- rhombohedral Al1 As3 Ga4 P2 [R3m]: SevenNet-l3i5 (machine-learned potential) polycrystalline shear modulus in the Voigt-Reuss-Hill approximation 33.72 GPa, isotropic Young's modulus in the Voigt–Reuss–Hill (VRH) scheme 86.50 GPa, C11 119.0 GPa, C12 45.99 GPa, C13 35.40 GPa, C33 124.9 GPa
- tetragonal Al1 In1 P2 [I-42d], -3% biaxial strain in the (001) plane: GFN1-xTB (tight binding) elastic strain energy 13.17 meV atom⁻¹, average of the two in-plane principal stresses (tension taken as positive) -3.044 GPa
- cubic Al1 Au2 Sc1 [Fm-3m]: RPA@r2SCAN E_form -0.69 eV atom⁻¹
- TiAu4Ag [C2/m], on the lattice of HfAu4Ag: r2SCAN meta-GGA N(E) within ~0.2 eV of E_F 0.629 states/eV per atom, orientationally averaged unscreened plasma frequency 4.586 eV, orientationally averaged ρλ figure of merit 12.50 10⁻¹⁶ Ω m²
- hexagonal Ba1 Ga1 Ge1 [P-6m2]: DFT (PBEsol) basal-plane ρλ 15.26 10⁻¹⁶ Ω m², product of resistivity and electron mean free path along the c direction 44.58 10⁻¹⁶ Ω m²
- orthorhombic Ca1 Pb1 Sn1 Te3 [Imm2]: r2SCANh theoretical bandgap energy 1.47 eV
- monoclinic Al4 Cu1 Pd3 Zr4 [P2/m]: EAM (force field) polycrystalline shear modulus in the Voigt-Reuss-Hill approximation 36.18 GPa, isotropic Young's modulus in the Voigt–Reuss–Hill (VRH) scheme 99.51 GPa, highest Γ-point phonon frequency of the simulation cell 384.5 cm^-1, excess enthalpy over a mechanical mixture of Imma ZrCuAl and Imma ZrPdAl 0.491 meV atom⁻¹, Poisson's ratio (Hill) 0.375, aggregate compressional wave velocity V_P 5.209 km/s
- Y4Te3S4 [C2/m], +3.6% shear strain between [100] and [010]: HISS theoretical direct gap E_g,dir 2.413 eV
- cubic Hf1 V3 [Fm-3m]: DFT-LDA N(E) within ~0.2 eV of E_F 1.837 states/eV per atom, Fermi-surface average of v_F 3.369 10⁵ m/s
- tetragonal Al5 Ni2 Ru3 [P4/mmm]: HSE06 hybrid DFT E_form -0.82 eV atom⁻¹
- orthorhombic Ba1 O2 Zn1 [Cmcm], -1% biaxial strain in the (010) plane: rigid-ion Morse (force field) atomic volume 15.3 Å^3/atom; vs measured: unstrained Ba1 O2 Zn1 (P3121): volume 17.00 Å³/atom (diffraction)
- orthorhombic Al1 Fe1 Ga1 [Fdd2]: r2SCAN meta-GGA density 6.717 g cm⁻³, mean NN distance 2.481 Å, unit-cell parameter a 4.572 Å, b 8.482 Å, lattice parameter c 7.779 Å, average distance between Al and its 10 nearest neighbours 2.570 Å
- tetragonal Au1 Ca2 [I4/mmm]: optB88-vdW (remark: doubtful) N(E) within ~0.2 eV of E_F 0.726 states/eV per atom, Fermi-surface average of v_F 5.074 10⁵ m/s
- monoclinic In2 Na2 Se3 Te1 [C2]: HSE06 hybrid DFT theoretical bandgap energy 2.29 eV
- CaZrO3 [Cmcm]: DFT-LDA electron effective mass 0.74 m0
- monoclinic O3 Pb1 Sn1 [C2/m]: DFT (PBEsol) lowest Γ-point phonon frequency excluding acoustic modes (imaginary reported as negative) 39.27 cm^-1
- monoclinic Ag3 P1 S2 Te2 [C2]: r2SCAN meta-GGA hole conductivity effective mass (directional harmonic mean) 0.539 m0
- rhombohedral Al1 As3 In4 N2 [R3m]: DFT (PBEsol) E_form 0.07 eV atom⁻¹
- orthorhombic Ag1 Ca1 Ge2 Mn1 [F222]: GAM atomic volume 21.3 Å^3/atom
- BaCaAg4S4 [C2/m]: PET-OMAD-S+D3(BJ) (machine-learned potential) lowest Γ-point phonon frequency excluding acoustic modes (imaginary reported as negative) 48.13 cm^-1
- Ge2PtS2Te [P3m1]: OFR2 E_form -0.09 eV atom⁻¹
- tetragonal F2 Fe2 O1 Se2 Sr2 [I4/mmm], at 8 GPa: DFT (PBEsol) (remark: without LO-TO splitting) highest-frequency Γ mode without LO–TO splitting 512 cm^-1
- cubic Ir1 Mo1 Nb1 Ti1 [F-43m]: HSE06 hybrid DFT lowest Γ-point phonon frequency excluding acoustic modes (imaginary reported as negative) 187.0 cm^-1
- tetragonal Al1 N3 Sc2 [I4/mmm], at 4.5 GPa: DFT (PBEsol) (remark: without LO-TO splitting) highest-frequency Γ mode without LO–TO splitting 724 cm^-1